We ran LAK on orthorhombic Ba3ZrTi2O9 (#38) (+1% biaxial strain in the (001) plane) and found that its calculated minimum vertical band gap is 2.766 eV.
When cubic TiOsFeAl (#216) (+3.6% biaxial strain in the (001) plane, other dimensions held) is calculated with WC, the net magnetic moment μ is 0.23 μB/atom.
When tetragonal Zr2Mn (#139) is calculated with DFT-PBEsol, the average DOS within approximately ±0.2 eV of the Fermi level is 1.305 states/eV per atom and the ⟨v_F⟩ is 2.512 10⁵ m/s.
When 6H-Ba4Ta2O9 (#176) is calculated with DFT-r2SCAN, the lattice parameter a is 6.095 Å, the unit-cell edge length c is 16.53 Å, the density ρ is 6.590 g cm⁻³, the average nearest-neighbor distance ⟨d_NN⟩ is 2.153 Å, the distance from tantalum to the closest atom in its first coordination shell is 1.892 Å and the d_max from Ta to its first coordination shell is 1.892 Å. In the lab, Ba4Ta2O9 (P63/m) shows a = 6.189, c = 16.128 Å (diffraction).